First-principles data

Mo3WS4Se4 (P3m1, trigonal), biaxial ε∥ = -2%, (0001) plane; r2SCAN+D3(BJ); calculated smallest direct gap 1.280 eV
monoclinic tungsten diphosphide, -2.25% [100] uniaxial strain; PBEsol; volume 14.3 Å³/atom; vs lab value: unstrained WP2 (C2/m): volume 14.60 Å³/atom (diffraction)
alpha-silicon nitride, biaxial ε∥ = -1%, (0001) plane; PBE (remark: doubtful); hole mass (harmonic mean over directions) 1.473 m_e; energy relative to the unstrained cell 3.280 meV/atom
zirconia (Fm-3m, cubic), constrained to the CeO2 lattice; PBEsol (remark: without LO-TO splitting); top optical phonon 417 cm-1; vs lab value: unstrained ZrO2 (monoclinic, P21/c): highest zone-centre phonon 753 cm⁻¹ (powder, Raman spectroscopy)
YAuTe2 (R3m, rhombohedral); r²SCAN; mean Fermi velocity 1.984 10⁵ m/s
Ge3Si5 (Cm); LDA (remark: without LO-TO splitting); top optical phonon 489 cm-1
KLaTe2 (R-3m), -3% uniaxial strain along [1-100]; PBE0@PBE; calculated band gap 2.65 eV
lithium oxide (Pn-3m, cubic); LDA (remark: doubtful: the cell is unstable against strain in DFT); elastic constant C11 51.02 GPa; elastic constant C12 62.81 GPa; elastic constant C44 33.00 GPa
vacancy-ordered double perovskite cesium tellurium chloride, biaxial ε∥ = +2%, (001) plane; r²SCAN; energy relative to the unstrained cell 1.461 meV/atom; mean in-plane stress, positive in tension 0.335 GPa
Zn5S2Se3 (I-4m2, tetragonal); PBE+D3(BJ); mean electron mass 0.13 m_e
LiCuHBr (P3m1); PBEsol; mean electron mass 0.33 m_e
In2GaTe2Se (Immm), at 2 GPa; r²SCAN; volume 26.1 Å³/atom
anatase HfO2 (I41/amd); HSE06@PBE; calculated smallest direct gap 6.572 eV; vs lab value: HfO2 (monoclinic, P21/c): smallest direct gap 5.61 eV (powder, 300 K, diffuse reflectance)
Sn2SSe3 (P3m1), -1.5% biaxial strain in the (0001) plane; PBE+D3(BJ); lattice constant a 3.741 Å; lattice constant c 12.09 Å; density 5.740 g/cm³; mean distance to the nearest neighbour 2.671 Å; shortest distance from S to its first shell of neighbours 2.610 Å; longest distance from S to its first shell of neighbours 2.610 Å
wurtzite zinc selenide, biaxial ε∥ = -1%, (0001) plane; PBE+rVV10L (remark: doubtful: it includes the strain energy of another functional's geometry); energy relative to the unstrained cell 6.928 meV/atom
face-centered cubic copper; LDA; lattice constant a 3.524 Å; density 9.642 g/cm³; mean distance to the nearest neighbour 2.492 Å; shortest distance from Cu to its first shell of neighbours 2.492 Å; longest distance from Cu to its first shell of neighbours 2.492 Å; vs lab value: a = 3.61 Å (fcc, 298 K), density 8.96 g/cm³ (fc cubic, 293 K)